Computed values

[PBEsol] GaZn2Au in P4/mmm: volume = 16 Å³/atom
[PBEsol] BaPdIn in C2/m: volume = 28 Å³/atom
[SevenNet-0 (machine-learned potential)] Al4Cu2Co in R-3m: volume = 14 Å³/atom
[r2SCAN] GaCoGe in P4/nmm: volume = 14 Å³/atom
[vdW-DF-C09] Sr2SeBr2 in R-3m: volume = 33 Å³/atom
[r2SCAN+D3(BJ)] ordered MoSe1.8Te0.2 in Cm: volume = 21 Å³/atom
[HISS] WN in I4_1md: volume = 10 Å³/atom; vs lab value: WN (P-6m2): volume = 10.23 Å³/atom (diffraction)
[PBEsol] HfZr3Sb2P2 in Cm: volume = 20 Å³/atom